crystal  symmetry  case  theory  remark  result  observed
SiC  P42/mnm  -0.8% biaxial strain in the (001) plane  SCAN  -  mean atomic volume 10.6 A^3/atom  unstrained SiC (24-layer polytype, R3m): volume 10.37 Å³/atom (diffraction)
η-Hf3N2  R-3m  at p = 4.5 GPa  DFT-r2SCAN  without LO-TO splitting  maximum zone-center phonon frequency (no LO-TO splitting) 535 cm^-1  -
CuAl4  R-3m  -  SevenNet-l3i5 (machine-learned potential)  -  mean atomic volume 15.2 A^3/atom  -
cubic ceric oxide  -  -  DFT (LDA)  -  theoretical minimum direct band gap 2.105 eV  smallest direct gap 3.37 eV (fluorite, powder, diffuse reflectance)